DFT results

Calculations on In2Al2As2SbP in No. 1 (P1 order with 56% unlike pairs) with DFT-PBEsol yield a theoretical Eg of 0.24 eV. With DFT-PBEsol, we obtain for Na2CoAlO4 in No. 12 (-1.6% uniaxial strain along [001]) a theoretical Eg of 1.09 eV. With DFT-PBEsol, we obtain for Pb2TiHfO6 in P4/mmm (at 8 GPa) a theoretical Eg of 1.59 eV. Calculations on TiGe in No. 119 with DFT-PBEsol yield a theoretical Eg of 0.00 eV. Calculations on YGa2N3 in P3m1 with DFT-PBE yield a theoretical Eg of 1.23 eV. Calculations on BiIn3O6 in No. 146 (+2% biaxial strain in the (0001) plane) with hybrid DFT (HSE06) yield a theoretical Eg of 2.80 eV. Measurements on unstrained SnO2 (P42/mnm) find a band gap of 3.6 eV (300 K, optical). With HSE06@PBE, we obtain for rutile tin dioxide in No. 136 (+2.4% shear strain between [001] and [100]) a theoretical Eg of 2.72 eV. Calculations on CsLi3S2 in P-3m1 (+2% biaxial strain in the (0001) plane) with HSE06@PBE yield a theoretical Eg of 3.53 eV.